DFT results

[PET-OMat-S (machine-learned potential)] Ni (#166), neutral Hᵢ, biaxially strained by +1.6% in the (111) plane, supercell of 27 atoms, pure-element chemical potentials: formation energy E_f = 0.01 eV
[PBEsol] Ta3Al5 (P4/mmm), neutral Al vacancy (next to 8 Al and 4 Ta), 32-atom cell: D(E) averaged from about 0.4 eV below to about 0.4 eV above EF = 0.406 states/eV per atom
[PBEsol] K₄Br₃Cl (#229), O_Br, 1 in every 12 substituted (remark: doubtful): largest single-site spin moment (m_max) = 0.948 μ_B
[PET-OMAD-S+D3(BJ) (machine-learned potential)] MoSeTe (R3m), sheet, 1 layer: ΔEf = -0.26 eV/atom
[r2SCAN+rVV10] Sn2Ge2H, sheet, with F for the outermost H: electron affinity (EA) = 7.43 eV
[PBEsol] BaCo₂As₂ (#139), (101) facet, 7.3 Å thick film: work function φ = 3.82 eV
[PBEsol] InP, (110) facet, 16.6 Å thick film: ionization energy = 5.18 eV; vs experiment: ionisation energy = 5.69 eV ((110) face, photoelectric threshold)
[PBE] SnGe (#156), neutral V_Ge (next to 3 Ge and 1 Sn), simulation box of 32 atoms: D(E) averaged from about 0.4 eV below to about 0.4 eV above EF = 0.276 states/eV per atom